Calculated properties

Crystal, Space group, Case, Functional, Remark, Result, experiment
monoclinic ordered GeS₀.₅Te₀.₅, No. 11, "(100) face, 17.3 Å film", HSE06, "doubtful: the cells may differ in a second way, such as a distortion that only some of them made, so their differences needn't come from the stated change", calculated E_gap 1.31 eV, -
Cu3Sn, P63/mmc, "Y substituting for Sn, 1 in 6", HSE06, doubtful: it includes the strain energy of another functional's geometry, substitution energy 0.01 eV, -
hexagonal Nb₃Se₄, No. 176, "Li-on-Nb substitution, 1 in 12", PBEsol, -, substitution energy 0.26 eV, -
orthorhombic Pt₅Cu, No. 65, -, PBEsol, -, density of electronic states g(E) within roughly 0.2 eV on either side of the Fermi level 1.036 states/eV per atom, -
triclinic La₆PtSe₃S₂, No. 2, "neutral Se-site vacancy (site 2 of 2), 36-atom cell", BEEF-vdW, -, density of electronic states g(E) within roughly 0.4 eV on either side of the Fermi level 0.783 states/eV per atom, -
monoclinic In₂GaTeSe₂, No. 8, "2D form, 1 layer", SG4, doubtful: it includes the strain energy of another functional's geometry, ΔEf -0.38 eV/atom, -
monoclinic Ti₂W₂C₃, No. 12, "(001) face, 15.4 Å film", SOGGA, doubtful: it includes the strain energy of another functional's geometry, surface formation energy 3.11 J m⁻², -
ScZr2Zn5, I4/mmm, "(100) surface, 6.6 Å film", r²SCAN, -, surface formation energy 1.57 J m⁻², -
cubic SnPtGe, No. 216, -, r²SCAN, -, a 6.268 Å, -
Co3Te4, R-3m, -, r2SCAN+rVV10, -, density of electronic states g(E) within roughly 0.4 eV on either side of the Fermi level 0.654 states/eV per atom; spin polarisation near the Fermi level -27.11 %; largest local magnetic moment (spin contribution) 1.342 μ_B, -
tetragonal Ti₃Ru, No. 123, -, r²SCAN, -, a 3.061 Å; lattice parameter c 6.732 Å, -
trigonal Zr₂Ni₄GaSb, No. 164, "neutral Sb-site vacancy, 32-atom cell, from the pure elements", r²SCAN, -, E_f 3.21 eV, -
In2GaAl3N6, R3, "neutral In vacancy (site 1 of 2), 48-atom cell", GW (G0W0@r2SCAN), -, calculated max. energy gap near EF 1.129 eV; calculated energy separation between the highest filled and lowest empty states 1.113 eV, -
trigonal CaMg₈Y₃, No. 156, "neutral Y-site vacancy (next to 3 Ca, 12 Mg and 1 Y), 36-atom cell, from the pure elements", r2SCAN+rVV10, doubtful: it includes the strain energy of another functional's geometry, E_f 1.73 eV, -
triclinic TiSn₂PtSe₈, No. 1, "neutral antisite Sn on the Se sublattice (site 3 of 8), 24-atom cell", rVV10, -, density of electronic states g(E) within roughly 0.4 eV on either side of the Fermi level 0.310 states/eV per atom, -
tetragonal Pt₄AuCu, No. 123, "(110) face, 3.9 Å film", r²SCAN, -, surface formation energy 1.95 J m⁻², -
trigonal CaAg₂S₂, No. 164, -, SevenNet-0 (machine-learned potential), -, K0 57 GPa, -
CuBi, Pmma, "sheet, 1 layer", HSE06+D3(BJ), doubtful: it includes the strain energy of another functional's geometry, ΔEf 0.20 eV/atom, -
orthorhombic Zr₂TiSiO₈, No. 35, "Nb-on-Ti substitution, 1 in 4", r²SCAN, -, total magnetization of the cell 1 μ_B; largest local magnetic moment (spin contribution) 0.422 μ_B, -
trigonal Ba₃FeNb₂O₉, No. 164, "Ti-on-Nb substitution, 1 in 6", HSE06, doubtful: it includes the strain energy of another functional's geometry, substitution energy -0.44 eV, -
La2AsSe, I41/amd, "(001) surface, 9.1 Å film", r2SCAN+SOC, -, surface formation energy 0.62 J m⁻², -
tetragonal Ca₂Zn₇Ga, No. 115, "neutral Ca-site vacancy, 30-atom cell", PBEsol, -, density of electronic states g(E) within roughly 0.4 eV on either side of the Fermi level 0.424 states/eV per atom, -
hexagonal platinum ditelluride (PtTe₂), No. 186, -, r2SCAN+D3(BJ), -, calculated E_gap 0.00 eV, "PtTe2 (layered 1T, P-3m1): band gap 0.5 eV (monolayer, scanning tunneling spectroscopy)"
tetragonal WPt₈, No. 139, -, r²SCAN, -, density of electronic states g(E) within roughly 0.2 eV on either side of the Fermi level 0.864 states/eV per atom, -